Calculated properties

- AgNiZn$_{2}$ [P4/mmm], in the RhNiZn$_{2}$ lattice: vdW-DF-cx average DOS within approximately ±0.2 eV of the Fermi level 0.407 states/eV per atom, mean Fermi speed 7.482 10⁵ m/s, maximum atom-resolved spin moment 0.000 μB
- Ag2PbCdCl6 [R3]: HSE06 lowest ω$_{opt}$(Γ) (< 0 if imaginary) 32.14 cm^-1
- Cs$_{2}$GeCl$_{2}$Br$_{2}$ [I4/mmm]: PBEsol B$_{0}$ 19 GPa
- Rb$_{2}$CdGeS$_{4}$ [I-4]: r2SCAN computed energy band gap 2.70 eV
- Y$_{3}$CoAl$_{3}$Sn$_{2}$ [P-62m]: HSE06 V/N 21.2 Å3/atom
- BaAcGaO4 [I4mm]: r2SCAN ΔH$_{f}$ -2.92 eV atom⁻¹
- calcium magnesium dioxide (CaMgO$_{2}$) [P4/nmm]: HSE06 mass per unit volume 3.152 g/cc, avg. NN distance r$_{NN}$ 2.032 Å, a-axis lattice constant 3.739 Å, lattice parameter c 7.263 Å, average distance from the Ca site to its 14 nearest neighbors 2.933 Å
- Ag$_{2}$InGaSe$_{2}$Te$_{2}$ [C2], +1% equibiaxial strain in (001): PBEsol+D3(BJ) computed smallest valence-to-conduction band gap at the same k-point 0.160 eV
- MgZnS$_{2}$ [P3m1], ε_[1-100] = +2%, uniaxial: HSE06 computed energy band gap 3.57 eV
- CaLaNi$_{2}$Si$_{4}$ [Amm2]: TM (remark: doubtful: it includes the strain energy of another functional's geometry) ΔH$_{f}$ -0.75 eV atom⁻¹
- B2 ZrRu [Pm-3m]: PET-OMAD-S (machine-learned potential) B$_{0}$ 184 GPa
- Ba6MgZnSe8 [R32]: r2SCAN average electron effective mass 0.85 m_0
- delafossite copper aluminum dioxide [R-3m]: PET-MAD-S 1.6 (machine-learned potential) κ$_{l}$,avg (300 K) 62.45 W/(m·K), phonon thermal conductivity κ$_{ph}$ in the plane normal to c at room temperature 51.01 W/(m·K), lattice thermal conductivity parallel to c (300 K) 85.35 W/(m·K), direction-averaged lattice contribution to the thermal conductivity at room temperature with every element isotopically pure 63.57 W/(m·K); vs measured: thermal conductivity = 3.5 W/(m K) (delafossite, 298 K), thermal conductivity = 3.5 W/(m K) (delafossite, 298 K, bulk material)
- PtSSe [C2/m], -1.2% biaxial strain in the (100) plane: PET-OMat-S+D3(BJ) (machine-learned potential) strain energy per atom 3.388 meV/atom, mean in-plane normal stress in the tension-positive convention -2.290 GPa
- Hf$_{2}$SnSb$_{3}$ [P-4m2], +0.75% equibiaxial strain in (100): N12 V/N 22.7 Å3/atom
- RuSn$_{2}$ [I4/mcm]: PBEsol+DMFT computed energy band gap 0.00 eV
- GaAl$_{3}$SbAs$_{3}$ [Pmm2]: r2SCAN+D4 average electron effective mass 0.21 m_0
- zinc diphosphide (ZnP$_{2}$) [P-3m1]: RPA@r2SCAN ΔH$_{f}$ 0.14 eV atom⁻¹; vs measured: ZnP2 (phase not stated): formation enthalpy = -24.3 kcal/mol (298 K)
- AuCd-type MoPt, ε_[001] = -1%, uniaxial: HSE06 lowest ω$_{opt}$(Γ) (< 0 if imaginary) 102.0 cm^-1
- Sc4HfTiIr6 [C2/m], -0.5% biaxial strain in the (100) plane: r2SCAN+SOC computed energy band gap 0.00 eV
- AuCu$_{5}$Al$_{2}$ [I4/mmm]: optPBE-vdW average DOS within approximately ±0.2 eV of the Fermi level 0.328 states/eV per atom
- palladium monogermanide (PdGe) [P2$_{1}$3]: LDA V/N 15.0 Å3/atom; vs measured: PdGe (Pnma): volume = 15.75 Å³/atom (diffraction)
- Zn$_{3}$CdSSe$_{3}$ [R3m]: r2SCAN ΔH$_{f}$ -0.58 eV atom⁻¹
- W$_{3}$Ta [P4/mmm]: PET-OMAD-S (machine-learned potential) (remark: without LO-TO splitting) highest-frequency Γ mode without LO–TO splitting 212 cm^-1
- Ag$_{3}$CuAl$_{4}$ [P4/mmm], in the Ru$_{3}$CuAl$_{4}$ lattice: LDA (VWN) average DOS within approximately ±0.2 eV of the Fermi level 0.312 states/eV per atom
- ZrPtSn [F-43m], +3% uniaxial strain along [001], other dimensions held: DSH computed smallest valence-to-conduction band gap at the same k-point 1.674 eV
- SrSi2-type barium silicide, ε_[001] = +0.5%, uniaxial: r2SCAN lowest ω$_{opt}$(Γ) (< 0 if imaginary) 57.83 cm^-1
- MoRu$_{3}$Si$_{4}$ [R3]: r2SCAN ΔH$_{f}$ -0.54 eV atom⁻¹
- Lu$_{2}$Co$_{2}$Al [Immm]: PBEsol lowest ω$_{opt}$(Γ) (< 0 if imaginary) 103.7 cm^-1
- CdZn2Te3 [Cc]: PBEsol (remark: doubtful) ε(0) 11.7
- RbMgN$_{3}$O$_{6}$ [R3]: SevenNet-0 (machine-learned potential) lowest ω$_{opt}$(Γ) (< 0 if imaginary) 66.19 cm^-1
- TaW [Cmmm]: SCAN average DOS within approximately ±0.2 eV of the Fermi level 0.679 states/eV per atom, mean Fermi speed 7.101 10⁵ m/s